Calculated properties

Compound	Space group	observed	Functional	Volume per atom [Å³ per atom]
Rh1 Si1 Th1	I41md	-	r²SCAN	20.9
vacancy-ordered double perovskite Cs2PtBr6	Fm-3m	-	r2SCAN+rVV10	33.0
Al1 Ge3 Sr4	Pmm2	-	r²SCAN	29.9
H6 Ir1 K3 Mg1	P312	-	r²SCAN	24.8
Pb2 S4 Sb1 Tl1	Cm	-	r²SCAN	27.4
Au1 Cu1 Sn2	P-3m1	-	r²SCAN	20.7
F4 Mg1 Pd1	I4/mcm	-	r²SCAN	11.3
B5 Li3 O9	P21	-	r²SCAN	7.2
Ag1 Cu3 Ga6 O9	P21/m	-	r²SCAN	11.3
Li1 Na2 Sb1	P63/mmc	-	r²SCAN	25.7
Li2Ba3Au4	I4/mmm	-	r²SCAN	27.2
B2 O6 W1	Cm	-	r2SCAN+rVV10	14.6
rock-salt ZrS	-	ZrS (P4/nmm): volume 19.88 Å³/atom (diffraction)	r²SCAN	17.8
Ba1 N1 O2 Ta1	Pmc21	-	GGA-PBEsol	13.8
Ru1 Si1 Zr1	P-62m	volume 15.78 Å³/atom (diffraction)	r²SCAN	15.9
NbWO5(ClO2)	P1	-	r2SCAN+rVV10	14.3
Be2 Ca1 Ge2	P4/nmm	volume 16.03 Å³/atom (diffraction)	r²SCAN	15.8
B2 Th1 W1	Pnma	-	r²SCAN	14.2
Ac1 Ca1 N3	Cm	-	GGA-PBEsol	15.8
Cu1 H2 K1	I-42d	-	r²SCAN	13.3
S1 Y2	R-3m	-	r²SCAN	26.0
Cd1 Rb1 Sb1	Pnma	-	HSE06+D3	29.6
Ge1 O3 Zr1	R-3	-	rev-vdW-DF2	16.1
B2 Ba1 O6 Po1	R-3	-	r²SCAN	14.3